Crystal & Space group & System & Functional & Remark & Result & measured \\
\hline
Ag$_{2}$FeSe$_{2}$O$_{6}$ & #166 & - & DFT-PBEsol & not the ground state & formation enthalpy -0.58 eV per atom & - \\
Ba$_{6}$Cu$_{5}$O$_{15}$ & #155 & - & hybrid DFT (HSE06) & - & calculated band gap 0.00 eV & - \\
PtCu$_{5}$ & #65 & P = 5 GPa & hybrid DFT (HSE06) & - & density of states within about 0.2 eV of the Fermi energy 0.208 states/eV per atom & - \\
PbCaFeN$_{2}$ & #12 & - & DFT-PBEsol & - & formation enthalpy -0.29 eV per atom & - \\
ordered NaGaAs$_{0.75}$P$_{0.25}$ & #1 & - & PET-OMAD-S (machine-learned potential) & - & formation enthalpy -0.38 eV per atom & - \\
MnRu5 & Amm2 & - & BEEF-vdW & - & calculated band gap 0.00 eV & - \\
delafossite copper gallium oxide & #166 & - & hybrid DFT (HSE06) & - & calculated lowest direct bandgap 3.793 eV; hole effective mass (harmonic mean over directions) 2.314 m₀ & CuGaO2 (Pna21): band gap 1.47 eV (powder, diffuse reflectance absorption edge) \\
hexagonal MnNiSi & - & - & DFT (r2SCAN) & doubtful & orbital moment m$_{orb}$ of the most strongly magnetic element 0.006 Bohr magnetons & - \\
CoNi$_{2}$Li & #123 & with the lattice vectors of CoNi$_{2}$Zn & DFT (LDA) & - & density of states within about 0.2 eV of the Fermi energy 0.803 states/eV per atom; Fermi velocity averaged over the Fermi surface 3.111 10⁵ m/s; spin polarization near the Fermi level -57.21 %; maximum spin magnetic moment on a single atom 1.568 Bohr magnetons & - \\
Nb$_{2}$MoAl & #225 & - & PET-OMat-S (machine-learned potential) & without LO-TO splitting & highest phonon wavenumber at q = 0 (without LO–TO splitting) 308 1/cm & - \\
CaRuIn & Pnma & - & DFT (r2SCAN) & - & compression modulus 74 GPa & - \\
Ca$_{2}$Pd$_{6}$Ga & #12 & +2% strain applied along the [100] axis & DFT (r2SCAN) & - & density of states within about 0.2 eV of the Fermi energy 0.315 states/eV per atom; strain energy 2.246 meV/atom; axial stress under uniaxial loading (tensile positive) 1.957 GPa & - \\
Ca$_{2}$Ir$_{4}$InGe$_{3}$ & #115 & -3.6% strain applied along the [001] axis & OFR2 & - & density of states within about 0.2 eV of the Fermi energy 0.441 states/eV per atom & - \\
MgCuInTe$_{3}$ & #8 & - & PET-OMat-S+D3(BJ) (machine-learned potential) & - & formation enthalpy -0.37 eV per atom & - \\
SnGe2SSe2 & P3m1 & - & PET-MAD-S 1.6 (machine-learned potential) & doubtful: it relaxed to a cell whose proportions differ from the given one's by over 8% & formation enthalpy -0.24 eV per atom & - \\
Zr$_{5}$C$_{4}$O & #71 & - & SevenNet-0 (machine-learned potential) & - & G$_{VRH}$ 127.9 GPa; modulus of elasticity (Hill average) 323.7 GPa; polycrystalline Poisson's ratio ν (Hill average) 0.266; aggregate compressional wave velocity V$_{P}$ 7.781 km/s; shear sound speed (polycrystalline) 4.395 km/s; Debye temperature (elastic) 618.2 K & - \\